Computed values

With r²SCAN+rVV10, we obtain for In$_{2}$GaP$_{3}$ (space group Cm) (remark: doubtful: it includes the strain energy of another functional's geometry) a formation energy from the elements of -0.4 eV/atom. With HSE, we obtain for Ca$_{2}$AlSi (space group Amm2) (remark: doubtful: it includes the strain energy of another functional's geometry) a formation energy from the elements of -0.4 eV/atom. Calculations on NbVO$_{4}$ (space group Pmc2$_{1}$) with HSE (remark: doubtful: it includes the strain energy of another functional's geometry) yield a formation energy from the elements of -2.7 eV/atom. Calculations on Zr$_{3}$Al$_{2}$ (space group P4$_{2}$/mnm) with HSE (remark: doubtful: it includes the strain energy of another functional's geometry) yield a formation energy from the elements of -0.5 eV/atom. In experiments on Zr3Al2 (P42/mnm), the formation enthalpy is -245 kJ/mol, or -0.5079 eV/atom (tetragonal Al2Zr3 type (tP20), 298 K, solution calorimetry in liquid Al). With MACE-MPA-0+D3(BJ) (machine-learned potential), we obtain for WMo$_{2}$Se$_{6}$ (space group Cm) a formation energy from the elements of -0.7 eV/atom. With rev-vdW-DF2, we obtain for TiSn$_{2}$S$_{2}$TeSe$_{3}$ (space group Cm) a formation energy from the elements of -0.6 eV/atom. Calculations on SnPb2CdS4 (space group P4/mmm) with PET-MAD-S 1.6 (machine-learned potential) yield a formation energy from the elements of -0.6 eV/atom. Calculations on ZrRhGa (space group P$\bar{6}$2m) with r²SCAN yield a formation energy from the elements of -0.9 eV/atom. With MACE-MPA-0 (machine-learned potential), we obtain for MgY2S3 (space group I4/mmm) a formation energy from the elements of -1.8 eV/atom. Calculations on K$_{4}$AuCuAs$_{2}$ (space group C2/m) with HSE yield a formation energy from the elements of -0.5 eV/atom. With MACE-MPA-0 (machine-learned potential), we obtain for Sc$_{2}$C$_{3}$N$_{6}$ (space group C2/m) a formation energy from the elements of -0.7 eV/atom. Calculations on Ti3W4 (space group Fmm2) with r²SCAN yield a formation energy from the elements of 0.0 eV/atom. Calculations on YCo2Ge2 (space group P4/nmm) with LDA (remark: doubtful: it includes the strain energy of another functional's geometry) yield a formation energy from the elements of -0.7 eV/atom. Calculations on YAlSi$_{2}$ (space group P$\bar{3}$m1) with HSE (remark: doubtful: it includes the strain energy of another functional's geometry) yield a formation energy from the elements of -0.5 eV/atom. With PBEsol+D3, we obtain for Zn$_{8}$Te$_{3}$Se$_{5}$ (space group Cm) (remark: doubtful: it includes the strain energy of another functional's geometry) a formation energy from the elements of -0.4 eV/atom. Calculations on Au$_{3}$Ag (space group I4/mmm) with GGA-PBEsol yield a formation energy from the elements of 0.0 eV/atom.